{"compound": "RhSn2", "space_group": "I4/mcm", "system": "+2% biaxial strain in the (001) plane, other dimensions held", "method": "DFT (PBEsol)", "N(E) within ~0.2 eV of E_F [states/eV per atom]": 0.397, "average in-plane normal stress (+ tensile, − compressive) [GPa]": 5.312}
{"compound": "orthorhombic In₅Au₂SnSb", "space_group": "Imm2", "method": "DFT (PBEsol)", "calculated bandgap energy [eV]": 0.00}
{"compound": "monoclinic La₃AgO₆", "space_group": "P2/m", "system": "constrained to the La₃CuO₆ lattice", "method": "r2SCAN meta-GGA", "calculated bandgap energy [eV]": 1.48}
{"compound": "tetragonal Ba₃In₂O₅Se", "space_group": "P4/mmm", "method": "EV93", "electron effective mass [m₀]": 0.22}
{"compound": "tetragonal HgZr₂Mo", "space_group": "P4/mmm", "method": "RPA@r2SCAN", "formation energy from the elements [eV atom⁻¹]": -0.17}
{"compound": "trigonal In₃Ga₅Se₅S₃", "space_group": "P3m1", "method": "PBEsol+D3(BJ)", "remark": "doubtful: it includes the strain energy of another functional's geometry", "formation energy from the elements [eV atom⁻¹]": -0.54}
{"compound": "TaW2B4", "space_group": "Immm", "system": "+1.12% shear strain between [100] and [010]", "method": "r2SCAN meta-GGA", "average nearest-neighbour interatomic distance [Å]": 2.045, "shortest B–neighbor distance in the first coordination shell [Å]": 1.824, "longest B bond length in the first coordination shell [Å]": 1.824}
{"compound": "cubic HfRh₃B", "space_group": "Pm3̄m", "method": "B3LYP", "calculated bandgap energy [eV]": 0.00}
{"compound": "monoclinic Al₃In₂As₂Sb₃", "space_group": "Cm", "method": "r2SCAN meta-GGA", "electron effective mass [m₀]": 0.08}
{"compound": "orthorhombic MgZn₄S₄Te", "space_group": "Imm2", "method": "PET-OMat-S (machine-learned potential)", "V/N [A^3/atom]": 22.5}
{"compound": "rhombohedral TlSbF₆ (thallium(I) hexafluoroantimonate)", "space_group": "R3̄m", "system": "initial structure: R3̄m", "method": "DFT-LDA", "elastic tensor component C33 [GPa]": 68.12, "elastic tensor component C44 [GPa]": 4.38, "ν (Hill average)": 0.362, "longitudinal sound velocity v_l (polycrystalline) [km s⁻¹]": 2.905, "shear sound speed (polycrystalline) [km s⁻¹]": 1.352, "Debye temperature from elastic wave velocities [K]": 184.0}
{"compound": "tetragonal RuCo₄Al₅", "space_group": "P4/mmm", "method": "HSE06 hybrid DFT", "N(E) within ~0.2 eV of E_F [states/eV per atom]": 0.159, "Voigt–Reuss–Hill shear modulus [GPa]": 148.8, "Hill Young's modulus E_H [GPa]": 359.0, "elastic tensor component C11 [GPa]": 392.0, "elastic tensor component C12 [GPa]": 95.66, "elastic tensor component C13 [GPa]": 116.6}
{"compound": "triclinic SnTeS₄", "space_group": "P1̄", "system": "P1̄ ordered phase, 50% dissimilar pairs", "method": "HSE06+D3", "ΔE relative to the C2/m configuration [meV per atom]": -17.31}
{"compound": "V3Mo2Cr4", "space_group": "P-3m1", "system": "+1.5% shear strain between [1-100] and [11-20]", "method": "r2SCAN meta-GGA", "average nearest-neighbour interatomic distance [Å]": 2.512, "shortest Cr–neighbor distance in the first coordination shell [Å]": 2.471, "longest Cr bond length in the first coordination shell [Å]": 2.608}
{"compound": "rhombohedral arsenic", "system": "[11̄00] axis strained uniaxially by -2%", "expt.": "unstrained As (A7, R-3m): highest zone-centre phonon 257 cm⁻¹ (A1g mode, approximate, Raman spectroscopy)", "method": "DFT-LDA", "remark": "without LO-TO splitting", "highest-frequency Γ mode without LO–TO splitting [1/cm]": 236}
{"compound": "tetragonal HfTaZr", "space_group": "I4mm", "method": "r2SCAN meta-GGA", "N(E) within ~0.2 eV of E_F [states/eV per atom]": 1.639, "average electron speed at the Fermi level [10⁵ m/s]": 3.417}
{"compound": "Ni2V2O7", "space_group": "C2/c", "expt.": "Ni2V2O7 (P21/c): volume 11.33 Å³/atom (diffraction)", "method": "HSE06 hybrid DFT", "remark": "not the ground state", "V/N [A^3/atom]": 13.3}
{"compound": "rhombohedral Tl₄MnSnF₁₂", "space_group": "R3̄m", "system": "(0001) biaxial strain, ε_∥ = +1%, ε_⊥ = 0", "method": "DFT (PBEsol)", "directionally averaged hole effective mass (harmonic mean) [m₀]": 2.593, "largest local spin magnetic moment μ_spin [Bohr magnetons]": 2.682, "E_strained − E_unstrained [meV per atom]": -0.186, "average in-plane normal stress (+ tensile, − compressive) [GPa]": 0.462}
{"compound": "orthorhombic Ta₃Ag", "space_group": "Cmmm", "system": "8 GPa", "method": "r2SCAN meta-GGA", "V/N [A^3/atom]": 17.0}
{"compound": "trigonal Ge₄Sn₂STe₅", "space_group": "P3m1", "method": "DFT-LDA", "V/N [A^3/atom]": 26.3}
{"compound": "rhombohedral LiN₃ (lithium azide)", "space_group": "R3̄m", "method": "GW (G0W0@HSE06)", "calculated min. direct gap [eV]": 7.957}
{"compound": "SrRh2SiGe", "space_group": "Cm", "method": "DFT (PBEsol)", "formation energy from the elements [eV atom⁻¹]": -0.88}
{"compound": "tetragonal Zr₃ScPt₄Pd₈", "space_group": "I4/mmm", "method": "r2SCAN meta-GGA", "density ρ [g/cm^3]": 12.68, "average nearest-neighbour interatomic distance [Å]": 2.811, "lattice parameter a [Å]": 7.958, "lattice parameter c [Å]": 8.068, "average of the 12 shortest interatomic distances from the Sc site [Å]": 2.827}
{"compound": "monoclinic CH₇P₇O₄", "space_group": "Pc", "system": "3 GPa", "method": "HSE06+D3(BJ)", "remark": "doubtful", "electron effective mass [m₀]": 1.85}
{"compound": "BaCrO4", "space_group": "I41/a", "system": "-1.5% uniaxial strain along [100], other dimensions held", "expt.": "unstrained BaCrO4 (Pnma): band gap 2.63 eV", "method": "r2SCAN meta-GGA", "calculated bandgap energy [eV]": 2.70}
{"compound": "Fe4Pt3Pd", "space_group": "C2/m", "method": "r2SCAN meta-GGA", "V/N [A^3/atom]": 13.9}
{"compound": "trigonal PtCoNi", "space_group": "P3m1", "method": "r2SCAN meta-GGA", "V/N [A^3/atom]": 12.6}
{"compound": "rhombohedral Ge₃H₁₂AlN", "space_group": "R3m", "method": "GW (G0W0@HSE06)", "calculated bandgap energy [eV]": 7.17}
{"compound": "tetragonal NaHg₂GaS₄", "space_group": "I4̄2m", "method": "HSE06 hybrid DFT", "calculated min. direct gap [eV]": 1.757, "directionally averaged hole effective mass (harmonic mean) [m₀]": 0.441}
{"compound": "cubic Mg₂Cu", "space_group": "Fm3̄m", "method": "DFT (PBEsol)", "N(E) within ~0.2 eV of E_F [states/eV per atom]": 0.457, "average electron speed at the Fermi level [10⁵ m/s]": 9.719, "energy relative to the P3̄m1 phase [meV per atom]": -25.98}
{"compound": "In3Al2B2N7", "space_group": "I4mm", "system": "at 3 GPa", "method": "v2-sregTM", "N(E) within ~0.4 eV of E_F [states/eV per atom]": 0.126}
{"compound": "1T-tin(IV) sulfide", "method": "r2SCAN+D3(BJ)", "lowest zone-center optical phonon frequency (negative if imaginary) [1/cm]": 209.0}